Calculated properties

1. SrNbO3 in P63mc, at 15 GPa: HSE06 hybrid DFT volume 12.7 Å³/atom; vs experiment: SrNbO3 (Pnma) at ambient pressure: volume 13.07 Å³/atom (diffraction)